Computed values

* rock-salt niobium nitride, same cell size and shape as HfN: GGA-PBEsol (remark: without LO-TO splitting) maximum zone-center phonon frequency (no LO-TO splitting) 288 cm-1
* Li₂ZnNbO₄ (#187): PET-OMat-S (machine-learned potential) (remark: without LO-TO splitting) maximum zone-center phonon frequency (no LO-TO splitting) 723 cm-1
* quartz (silica) (#154), under an applied pressure of 3 GPa: LDA (remark: without LO-TO splitting) maximum zone-center phonon frequency (no LO-TO splitting) 1135 cm-1 [experiment: SiO2 (P3221) at ambient pressure: highest zone-centre phonon = 1157 cm⁻¹ (1.5 K, infrared reflectivity fit)]
* In₂Ga₃As₅ (#5): GGA-PBE (remark: without LO-TO splitting) maximum zone-center phonon frequency (no LO-TO splitting) 241 cm-1 [experiment: In0.4Ga0.6As (alloy, F-43m): highest zone-centre phonon = 260 cm⁻¹ (far-infrared reflectivity)]
* Bi₂SbS₃ (#156): LDA (remark: without LO-TO splitting) maximum zone-center phonon frequency (no LO-TO splitting) 255 cm-1
* lutetium stannate (#12): SevenNet-l3i5 (machine-learned potential) (remark: without LO-TO splitting) maximum zone-center phonon frequency (no LO-TO splitting) 863 cm-1
* HfWN₂ (#164): GGA-PBEsol (remark: without LO-TO splitting) maximum zone-center phonon frequency (no LO-TO splitting) 577 cm-1
* ScAlN₂ (#123): rVV10 (remark: without LO-TO splitting) maximum zone-center phonon frequency (no LO-TO splitting) 617 cm-1
* FeBC (P63mc): PET-OMat-S (machine-learned potential) (remark: without LO-TO splitting) maximum zone-center phonon frequency (no LO-TO splitting) 939 cm-1
* Pt₃Ni₅Ge₃Si₅ (#6): SevenNet-l3i5 (machine-learned potential) (remark: without LO-TO splitting) maximum zone-center phonon frequency (no LO-TO splitting) 382 cm-1
* wurtzite CuCl (P63mc), +1% uniaxial strain along [1-100]: GFN1-xTB (tight binding) (remark: without LO-TO splitting) maximum zone-center phonon frequency (no LO-TO splitting) 255 cm-1 [experiment: unstrained CuCl (F-43m): highest zone-centre phonon = 173 cm⁻¹ (single crystal, 80 K, Raman)]
* WZ indium phosphide: GGA-PBE (remark: without LO-TO splitting) maximum zone-center phonon frequency (no LO-TO splitting) 316 cm-1 [experiment: InP (zinc blende (B3), F-43m): highest zone-centre phonon = 306.9 cm⁻¹ (confocal micro-Raman)]
* ScCu₂InO₄ (#12): MACE-MPA-0 (machine-learned potential) (remark: without LO-TO splitting) maximum zone-center phonon frequency (no LO-TO splitting) 635 cm-1
* TaNb₃ (#223), same cell size and shape as TaMo₃: GGA-PBEsol (remark: without LO-TO splitting) maximum zone-center phonon frequency (no LO-TO splitting) 247 cm-1
* Na2ZnO2 (Ibam): MACE-MPA-0 (machine-learned potential) (remark: without LO-TO splitting) maximum zone-center phonon frequency (no LO-TO splitting) 480 cm-1
* bismuth tellurochloride, sheet, uniaxial Δa/a0 = -1.6%, with a the shortest lattice vector: GGA-PBEsol (remark: without LO-TO splitting) maximum zone-center phonon frequency (no LO-TO splitting) 195 cm-1